Computed values

Crystal  Space group  Case  Functional  Remark  Result  lab value
TiSiTe3  P-1, no. 2  -  r²SCAN  -  ΔHf -0.51 eV/atom  -
CuGaI2Br2  C2, no. 5  -  r²SCAN+rVV10  -  ΔHf -0.60 eV/atom  -
K2AgCrF6  Fm-3m, no. 225  -  r²SCAN+U  the magnetic order is undecided  site magnetic moment (max.) 2.41 Bohr magnetons; magnetization 0.00 T; min(E_non-FM) − EFM 0.0 meV per magnetic atom  -
CoVO3  Pnma, no. 62  -  r²SCAN  -  site magnetic moment (max.) 2.39 Bohr magnetons; magnetization 0.00 T; min(E_non-FM) − EFM -42 meV per magnetic atom  -
matlockite-type SrBrF  P4/nmm, no. 129  -  HSEsol  -  ΔHf -3.29 eV/atom  -
CuAuI2  Ibam, no. 72  -  HSE06  -  calculated lowest direct bandgap 2.55 eV  -
RbYTe5  P4bm  -  HSE06  -  calculated bandgap energy 0.79 eV  -
EuPtSi2  Cmcm, no. 63  -  r²SCAN  -  site magnetic moment (max.) 6.72 Bohr magnetons; magnetization 0.00 T; unsigned degree of spin polarisation at EF 0.0 %; min(E_non-FM) − EFM -19 meV per magnetic atom  -
GdCo2Ni3  P6/mmm, no. 191  -  r²SCAN  -  magnetization M 0.45 μB per atom  -
CsDyZnSe3  Cmcm, no. 63  -  r²SCAN+rVV10  4f levels left out  calculated lowest direct bandgap 2.58 eV  -
WPt3  I4/mmm, no. 139  -  r²SCAN  -  magnetization M 0.00 μB per atom  -
CaZr3Se6Cl2  R-3m, no. 166  -  r²SCAN+rVV10  -  volume 26.2 Å³/atom  -
KCoO2  Pna21  -  r²SCAN+U  -  ΔHf -1.41 eV/atom  -
Ba2Ca2Fe4O9  I4/mmm, no. 139  -  r²SCAN  -  mass per unit volume 5.33 g/cm^3; atomisation energy per atom 5.40 eV/atom  -
RaBaZr2O6  P4/mmm, no. 123  -  r²SCAN  -  magnetization M 0.00 μB per atom  -
Na7LiGe2O8  P-1, no. 2  -  r²SCAN  -  ΔHf -1.90 eV/atom  -
TiMnAs  P4/nmm  -  r²SCAN  -  site magnetic moment (max.) 2.49 Bohr magnetons; magnetization 0.51 T; unsigned degree of spin polarisation at EF 34 %; min(E_non-FM) − EFM 42.6 meV per magnetic atom  -
LuOs2In  Fm-3m, no. 225  -  r²SCAN  -  volume 17.5 Å³/atom  -
Re6PdAl3  P4/mmm, no. 123  -  PBE  -  ΔHf -0.23 eV/atom  -
SrO2  I4/mmm, no. 139  -  r²SCAN  -  ΔHf -2.09 eV/atom  formation enthalpy -633.4 kJ/mol, or -2.188 eV/atom (298 K)
Sr7Mn2O10  R-3m, no. 166  -  r²SCAN  -  calculated bandgap energy 0.93 eV  -
MoOF2  P2/m, no. 10  -  r²SCAN+U  -  mass per unit volume 3.96 g/cm^3  -
Gd2ScAs2  P4/mbm  -  PBE  -  mass per unit volume 7.23 g/cm^3; energy above the lowest-energy combination of other phases 21 meV/atom; atomisation energy per atom 4.69 eV/atom; DOS at EF 1.07 per eV per atom  -
Na3CrS4  I-43m  -  r²SCAN  -  ΔHf -1.00 eV/atom  -
K2NaCoCl6  C2/m, no. 12  -  r²SCAN+rVV10  -  volume 23.4 Å³/atom  -
Li7ZnB3N6  C2, no. 5  -  r²SCAN+rVV10  -  ΔHf -0.87 eV/atom  -
MgPt(CN)2  Immm, no. 71  -  r²SCAN  -  ΔHf -0.24 eV/atom  -
Hf5Sn3C  P63/mcm  -  r²SCAN  -  volume 19.4 Å³/atom  -
LiHfPtIn  F-43m  -  rev-vdW-DF2  -  ΔHf -0.73 eV/atom  -
Mn4SiO4(TeO3)Br2  P21/m, no. 11  -  r²SCAN+U+rVV10  -  calculated lowest direct bandgap 2.94 eV  -
Y3Au3Sb4  I-43d, no. 220  compare: elements  PBE  -  equilibrium volume V0 (GGA-PBE) 24.62 Å³/atom; ΔEf (PBE) -0.836 eV/atom  volume 23.66 Å³/atom (diffraction)
LuNi4Sn  F-43m, no. 216  -  PBEsol+DMFT at 600 K with a fixed double counting  -  percentage of magnetic-ion-derived states at the poorer edge of the DMFT gap Eg, reported as 0 if Eg is zero or set by a wide band 0.0 %  -